Task: estimate the DFT (LDA) result for the point defect P_Se in Ni3InSnSe2 [R-3m] (1 out of 8).
Answer: density of states within about 0.4 eV of the Fermi energy 0.524 states/eV per atom

Q: What does DFT-HSE06 give for a neutral Ga-on-Al antisite in GaAlSe3 [R3c] (30-atom cell, from the pure elements) (remark: doubtful: it includes the strain energy of another functional's geometry)?
A: The defect formation enthalpy ΔHf is 1.09 eV.

Q: What does HISS give for the (001) scheelite-type scandium vanadate surface [I4_1/a] (t_film = 10.6 Å)?
A: The calculated E_gap is 4.85 eV.
When bulk ScVO4 (I41/amd) is measured, the optical gap is 3.49 eV (77 K, lowest band of the luminescence excitation spectrum).

Q: What does DFT-PBEsol give for the point defect Cu_Cd in ordered Cd0.25Zn0.75Se [Cm] (1 out of 4) (remark: doubtful)?
A: The net spin magnetic moment per cell is 0.468 μ_B and the highest spin moment of any atom is 0.134 μ_B.

Task: estimate the DFT-r2SCAN result for Cs2LiAgBr4 [P4mm].
Answer: direction-averaged hole mass mh (harmonic mean) 1.108 m₀ and median of the energy distribution of optical transitions 8.883 eV

Q: What does DFT-r2SCAN give for TaTi2O6 [P4_2/mnm]?
A: The cell volume per atom is 11.0 Å³ per atom.

Q: What does PBEsol+DMFT give for Mn3Fe3Ge2 [P-6m2]?
A: The max. long-lived d moment (PM state) is 2.691 μ_B and the largest instantaneous d-electron local moment is 3.115 μ_B.

Q: What does DFT-PBEsol give for Ta4VCrFe2 [P4/mmm]?
A: The cell volume per atom is 14.2 Å³ per atom.

Task: estimate the HSEsol result for K2AuAgO4 [Amm2].
Answer: calculated E_gap 2.33 eV

Task: estimate the DFT-r2SCAN result for LaRhSb2 [C2/m].
Answer: density of states within about 0.4 eV of the Fermi energy 0.709 states/eV per atom

Task: estimate the DFT-HSE06 result for GaAl5As5Sb [Pm].
Answer: calculated largest gap near EF 1.492 eV and calculated electronic gap between occupied and empty levels 1.492 eV

Task: estimate the mBEEF result for the (10-10) Fe7GaAl4 surface [P-3m1] (t_film = 10.5 Å).
Answer: calculated E_gap 0.00 eV

Task: estimate the N12 result for the point defect V_P× in YNiP [P6_3/mmc] (supercell size: 36 atoms, reference: pure elements) (remark: doubtful: it includes the strain energy of another functional's geometry).
Answer: defect formation enthalpy ΔHf 4.37 eV

Q: What does r2SCAN+rVV10 give for Cu2Al5 [R-3m]?
A: The density of states within about 0.4 eV of the Fermi energy is 0.327 states/eV per atom.

Q: What does HSE06+D3(BJ) give for HgI2Cl [P1]?
A: The calculated largest gap near EF is 2.750 eV and the calculated electronic gap between occupied and empty levels is 2.750 eV.

Q: What does vdW-DF3-opt1 give for LaY5C3Se3 [Cm]?
A: The cell volume per atom is 20.4 Å³ per atom.

Q: What does DFT (LDA) give for the (10-10) Ti2AlN surface [P6_3/mmc] (t_film = 12.8 Å)?
A: The calculated E_gap is 0.00 eV.
When bulk Ti2AlN (MAX phase, P63/mmc) is measured, the band gap is 0 eV (a metal, no gap).

Task: estimate the DFT-r2SCAN result for the (110) MnCo2Al3 surface [P4/mmm] (t_film = 6.0 Å) (remark: doubtful).
Answer: work function φ 4.83 eV

Q: What does DFT-r2SCAN give for the (100) KNa2VO4 surface [I-42m] (t_film = 5.7 Å)?
A: The EA is 1.95 eV.

Q: What does r2SCAN+rVV10 give for the (110) ordered Zr0.5Ti0.5O2 surface [I4_1md] (t_film = 9.4 Å)?
A: The EA is 4.34 eV.

Task: estimate the DFT-HSE06 result for a neutral H interstitial in MgZn6O7 [R3] (28-atom cell, from the pure elements) (remark: doubtful: it includes the strain energy of another functional's geometry).
Answer: defect formation enthalpy ΔHf 1.87 eV

Q: What does MACE-MPA-0 (machine-learned potential) give for Zn substituting for Pt in fluorite-type PtSn2 [Fm-3m] (1 in 8)?
A: The substitutional energy is 1.67 eV.

Task: estimate the MS-PBEl result for the point defect Nb_Mg in magnesium orthosilicate [I4_1/amd] (1 out of 8).
Answer: net spin magnetic moment per cell 3 μ_B and highest spin moment of any atom 2.024 μ_B

Task: estimate the DFT-PBEsol result for B substituting for C (site 2 of 8) in Nb3Ti5C8 [R3m] (12.5% B).
Answer: density of states within about 0.4 eV of the Fermi energy 0.269 states/eV per atom

Task: estimate the DFT-r2SCAN result for the point defect Au_Mg× (site 1 of 2) in Mg2Au [Pnma] (periodic cell with 24 atoms).
Answer: average nearest-neighbor outward relaxation at the defect site -0.037 Å and max. displacement of host atoms 0.265 Å

Q: What does DFT-HSE06 give for the (10-10) ordered Ta1.5Nb1.5Pt surface [R32] (t_film = 4.2 Å)?
A: The calculated E_gap is 0.00 eV.

Q: What does HISS give for the (100) MoSi2-type Au2Al surface (t_film = 10.0 Å)?
A: The work function φ is 4.59 eV.

Q: What does DFT-r2SCAN give for the (110) Y5PtTe4 surface [I4/mmm] (t_film = 6.0 Å)?
A: The specific surface energy is 0.49 J m-2.

Task: estimate the DFT-HSE06 result for ordered Mg2In2.5Ga0.5 [P-1].
Answer: calculated E_gap 0.00 eV

Q: What does TM give for the point defect Mo_Ta (site 2 of 2) in Ti3Ta2NbRu6 [P4mm] (1 out of 4) (remark: doubtful: it includes the strain energy of another functional's geometry)?
A: The substitutional energy is 1.25 eV.

Task: estimate the DFT-r2SCAN result for La4RuZn3 [Fmmm].
Answer: calculated E_gap 0.00 eV

Q: What does TM give for the point defect V_Ti× in TiPd7 [Fm-3m] (periodic cell with 32 atoms)?
A: The density of states within about 0.4 eV of the Fermi energy is 1.134 states/eV per atom.